Formula  Space group  System  Functional  Remark  Result  experimental value
Si3C13  P2, No. 3  -  r2SCAN+rVV10  -  net moment 0.00 μB per atom  -
BeAl3As3S  Pmn2_1, No. 31  -  HSEsol  -  volume 20.2 Å³ per atom  -
Na2AlNbO5  Ima2  -  r²SCAN  -  net moment 0.00 μB per atom  -
CuPtO2  I-4m2, No. 119  temperature: 300, grain: 50  r2SCAN+U  without scattering by spins  mean lattice thermal conductivity with one isotope of each element at 300 K by the Boltzmann equation in r2SCAN+U 23.31 W/(m K)  -
OsW2Te4  P1, No. 1  -  r2SCAN's bands fitted to HSE06's (with spin-orbit coupling)  -  band gap of the bands used, in HSE06 with spin-orbit coupling 0.48 eV  -
LaC2 (lanthanum dicarbide)  Immm, No. 71  -  r2SCAN, Reuss's bound at 300 K  -  Reuss bulk modulus at 300 K by r2SCAN 93.9 GPa  LaC2 (tetragonal CaC2-type, I4/mmm): bulk modulus 76.3 GPa (300 K, synchrotron powder XRD in diamond anvil cell)
Ti3NbC2N2  R-3m, No. 166  -  r²SCAN  -  energy of formation -1.39 eV per atom  -
MgPo (magnesium polonide)  F-43m, No. 216  -  strained cells' levels (r2SCAN, without spin-orbit coupling)  -  electrons' deformation potential 2.9 eV  -